Simulation summary

PET-MAD-S 1.6 (machine-learned potential) run on InV2 (#139), under biaxial strain of -2% in the (001) plane (remark: without LO-TO splitting) finished: highest optical phonon frequency at Γ = 342 cm-1
PET-OMAD-S+D3(BJ) (machine-learned potential) run on Cd4SSeTe2 (#111), [001]–[100] shear strain: +4.5% (remark: without LO-TO splitting) finished: highest optical phonon frequency at Γ = 261 cm-1
r2SCAN run on NiEuGe3 (#107) (remark: without LO-TO splitting) finished: highest optical phonon frequency at Γ = 253 cm-1
PBEsol run on PdPtNi2V2 (#25), -1.5% equibiaxial strain in (100), other strain components zero (remark: without LO-TO splitting) finished: highest optical phonon frequency at Γ = 293 cm-1
PET-MAD-S 1.6 (machine-learned potential) run on PtV5 (#65) (remark: without LO-TO splitting) finished: highest optical phonon frequency at Γ = 283 cm-1
MEAM (force field) run on L12 Co3Ti, +1.5% equibiaxial strain in (001), other strain components zero (remark: without LO-TO splitting) finished: highest optical phonon frequency at Γ = 266 cm-1
r2SCAN run on SrMgPdGe2 (I-4m2), +1.5% shear strain between [100] and [001] (remark: without LO-TO splitting) finished: highest optical phonon frequency at Γ = 282 cm-1
PBEsol run on Ba2NBr (#166) (remark: without LO-TO splitting) finished: highest optical phonon frequency at Γ = 348 cm-1
r2SCAN run on BiNi6V (#123), under biaxial strain of -1% in the (001) plane (remark: without LO-TO splitting) finished: highest optical phonon frequency at Γ = 289 cm-1
r2SCAN run on BiSc4Sb3Te4 (#107), at the lattice parameters of Sc4BiSb3Se4 (remark: without LO-TO splitting) finished: highest optical phonon frequency at Γ = 285 cm-1
LDA run on SnAg2MgTe4 (#82) (remark: without LO-TO splitting) finished: highest optical phonon frequency at Γ = 260 cm-1
PET-OMat-S (machine-learned potential) run on Fe5Sn (P-3m1) (remark: without LO-TO splitting) finished: highest optical phonon frequency at Γ = 283 cm-1
PBEsol run on Ga3AgSc2 (#156) (remark: without LO-TO splitting) finished: highest optical phonon frequency at Γ = 240 cm-1
PBEsol run on Ca2SiF8 (#12) (remark: without LO-TO splitting) finished: highest optical phonon frequency at Γ = 810 cm-1
HSE06 run on HgCd3S2Se2 (#160) (remark: without LO-TO splitting) finished: highest optical phonon frequency at Γ = 288 cm-1
SevenNet-0 (machine-learned potential) run on IrMn3Hf2 (#166), under biaxial strain of -3% in the (11-20) plane (remark: not the ground state; doubtful: it relaxed to a cell whose proportions differ from the given one's by over 8%; without LO-TO splitting) finished: highest optical phonon frequency at Γ = 318 cm-1
r2SCAN run on MnNi (#166) (remark: without LO-TO splitting) finished: highest optical phonon frequency at Γ = 275 cm-1
LDA+SOC run on Ta2LiNaS4 (#164) (remark: without LO-TO splitting) finished: highest optical phonon frequency at Γ = 438 cm-1
PET-OMAD-S (machine-learned potential) run on In5AsSb4 (#160) (remark: without LO-TO splitting) finished: highest optical phonon frequency at Γ = 204 cm-1
CHGNet 0.3.0 (machine-learned potential) run on beta-MgAgSb (P4/nmm), +0.75% biaxial strain in the (100) plane (remark: without LO-TO splitting) finished: highest optical phonon frequency at Γ = 117 cm-1
r2SCAN run on Ta2Se3 (P21/m), -1.2% biaxial strain in the (100) plane (remark: without LO-TO splitting) finished: highest optical phonon frequency at Γ = 287 cm-1
HSE06 run on AlCu4Mg (#216), at the lattice parameters of MgCu4In (remark: without LO-TO splitting) finished: highest optical phonon frequency at Γ = 288 cm-1
rev-vdW-DF2 run on BSe (boron monoselenide) (#166), external pressure of 1 GPa (remark: without LO-TO splitting) finished: highest optical phonon frequency at Γ = 1033 cm-1
r2SCAN run on corundum-type gallium oxide, uniaxially strained by +4.5% along [1-100], zero transverse strain (remark: without LO-TO splitting) finished: highest optical phonon frequency at Γ = 664 cm-1; vs experiment: Ga2O3 (corundum, R-3c): highest zone-centre phonon 686.7 cm⁻¹ (film, Raman scattering)